Calculated properties

formula; symmetry; theory; volume [Å3/atom]; experiment
ErNiGe₂; Cmcm, no. 63; PBEsol; 17; ErNiGe2 (Immm): volume = 17.06 Å³/atom (293 K, diffraction)
SrLa2Ir3Sn3; Amm2; PBE; 24; -